- bismuthyl iodate (P2_1/c): r2SCAN, of the electrons alone, at long wavelengths refractive index (RI) 2.295, birefringence magnitude 0.193
- thorium orthogermanate (P-43m): r2SCAN, of the electrons alone, at long wavelengths refractive index (RI) 1.913, birefringence magnitude 0.000 [measured: ThGeO4 (I41/amd): refractive index 1.954 (at 589 nm, along c, polarizing microscope)]
- InSbS2 (Pc): r2SCAN, of the electrons alone, at long wavelengths refractive index (RI) 3.398, birefringence magnitude 0.576
- Cs2PoSeS (C2/m): r2SCAN, of the electrons alone, at long wavelengths refractive index (RI) 2.447, birefringence magnitude 1.048